Calculations on Pt3Ti3Ge2Si (P3m1) (+1% equibiaxial strain in (0001)) with PET-OMat-S (machine-learned potential) yield a volume per atom of 17.8 Å³ per atom.
Calculations on B6N5P (Cm) (-1% equibiaxial strain in (010)) with r²SCAN+D3(BJ)-ATM yield a volume per atom of 6.7 Å³ per atom.
With PET-OMat-S (machine-learned potential), we obtain for Mg2TiMnO6 (P4/mmm) (remark: not the ground state) a volume per atom of 10.9 Å³ per atom.
Calculations on diamond cubic lead with SevenNet-0 (machine-learned potential) yield a volume per atom of 44.5 Å³ per atom. In the lab, Pb (Fm-3m) shows a volume of 30.32 Å³/atom (diffraction).